Calculated properties

- TlSbPBr (R3m), +1.6% biaxial strain in the (0001) plane: DFT (PBEsol) strain normal to the (0001) plane -2.116 %
- BaSrHfTiO6 (P4/nmm), -2.25% biaxial (001) strain at constant perpendicular cell length: HSE06 hybrid DFT computed smallest direct gap 3.432 eV
- SnSi3 (P3m1), +0.8% biaxial strain parallel to (0001): DFT (PBE) lattice constant a 4.088 Å, lattice constant c 6.711 Å, density 3.471 g/cm³, mean distance to the nearest neighbour 2.445 Å, shortest distance from Si to its first shell of neighbours 2.378 Å, longest distance from Si to its first shell of neighbours 2.630 Å
- CdHgS2 (P-4m2): DFT-LDA (remark: without LO-TO splitting) highest zone-center phonon 289 cm-1
- In2SeS, sheet, -2% biaxial strain in its plane: SevenNet-0 (machine-learned potential) lowest optical phonon at the zone centre (negative if imaginary) 31.06 cm⁻¹
- Sr2NbRuO6 (P4/mbm): DFT (PBEsol) density 6.228 g/cm³, mean distance to the nearest neighbour 2.084 Å, lattice constant a 5.595 Å, lattice constant c 7.926 Å
- GaAl3N4 (Cm), +1% biaxial strain parallel to (001): HSE06@PBE computed smallest direct gap 4.708 eV [observed: Al0.75Ga0.25N (alloy, wurtzite, P63mc): band gap = 5.25 eV (film, 300 K, deep-UV photoluminescence)]
- rock salt InAs: DFT-LDA volume 22.2 Å³/atom [observed: InAs (F-43m): volume = 27.79 Å³/atom (diffraction)]